Computed values

BaSrCu3O5 (space group Amm2), -2% biaxial strain in the (001) plane / HSE / cell volume per atom: 15 Å³/atom
Tl2AlH5 (space group P4/mmm) / HSE / computed Eg^dir: 1.893 eV / mh* (harmonic average over directions): 0.378 m_e / Hill shear modulus: 11.83 GPa / polycrystalline Young's modulus (Hill): 30.46 GPa / stiffness matrix element C11: 46.52 GPa / stiffness matrix element C12: 0.59 GPa
SrNiP (space group P-6m2) / rMS-RPBEl / formation energy per atom: -0.8 eV atom⁻¹
Zn4BeSe3Te2 (space group Imm2), [010] axis strained uniaxially by -1.5% / GGA-PBEsol / computed band gap Eg: 1.3 eV
ZnCd3S3Te (space group R3m) / HSE / lowest ω_opt(Γ) (< 0 if imaginary): 50.79 cm⁻¹
AlSc2YN4 (space group R-3m), (10-10) plane strained biaxially by +1.6%, remaining dimensions unchanged / GGA-PBEsol / computed band gap Eg: 0.2 eV
CsRbF2 (space group P4/mmm) / r²SCAN / formation energy per atom: -2.8 eV atom⁻¹
Zn3MgTe4 (space group P-43m) / DFT-LDA / computed band gap Eg: 1.4 eV [measured: Zn3MgTe4 (alloy, F-43m): band gap 2.4 eV (UV-vis-NIR transmittance)]
MoSTe (space group Cm) / r²SCAN+D3(BJ) / shortest Mo–neighbor distance in the first coordination shell: 2.385 Å / maximum first-shell bond length around molybdenum: 2.727 Å
MgSc2Al (space group Fm-3m) / r²SCAN / electron-phonon interaction constant lambda: 0.184 / electronic mean free path ℓ at room temperature: 8.507 nm
AlZnAgTi (space group F-43m) / r²SCAN / electron-phonon interaction constant lambda: 0.461 / electronic mean free path ℓ at room temperature: 3.867 nm
TaRbSI4 (space group C2) / r²SCAN+D3(BJ)+SOC / electron effective mass m*: 1.36 m_e
AlIn4Sb2P3 (space group Cm) / BEEF-vdW / formation energy per atom: -0.2 eV atom⁻¹
Al7Ag (space group Cmmm) / GGA-PBEsol / cell volume per atom: 16 Å³/atom
WPt (space group P4/nmm) / HSE / mean density of states in a window of roughly ±0.2 eV centred on EF: 0.429 states/eV per atom / Fermi velocity averaged over the Fermi surface: 6.484 10⁵ m/s / Hill shear modulus: 100.0 GPa / polycrystalline Young's modulus (Hill): 270.0 GPa / stiffness matrix element C11: 591.9 GPa / stiffness matrix element C12: 96.81 GPa
Cd2Ca2AsS2Cl (space group Imm2) / WC / cell volume per atom: 23 Å³/atom
Pb2SSeTe2 (space group C2) / GGA-PBEsol / lowest ω_opt(Γ) (< 0 if imaginary): -60.35 cm⁻¹
ZrAgInAl (space group Pmmm) / optB88-vdW / formation energy per atom: -0.3 eV atom⁻¹
HfTiC2 (space group R-3m), in the TiVC2 lattice / GGA-PBEsol / ρ × λ parallel to the c axis: 20.94 10⁻¹⁶ Ω m²
AlGa2P2As (space group Cm) / PET-OMAD-S (machine-learned potential) (remark: without LO-TO splitting) / maximum zone-center phonon frequency (no LO-TO splitting): 424 cm⁻¹
Ga2Zn3Se6 (space group R3), [0001] axis strained uniaxially by +2% / GGA-PBEsol / computed Eg^dir: 1.113 eV
ZnBr3 (space group C2) / r²SCAN / formation energy per atom: -0.9 eV atom⁻¹
Sn2PtEuSi (space group I4mm) / HSE (remark: without LO-TO splitting) / maximum zone-center phonon frequency (no LO-TO splitting): 367 cm⁻¹
CaSi2Al2 (space group P4/nmm), in the CaGa2Al2 lattice / r²SCAN / mean nearest-neighbour distance: 2.707 Å / mean first-shell distance ⟨R⟩ for the Si site: 2.568 Å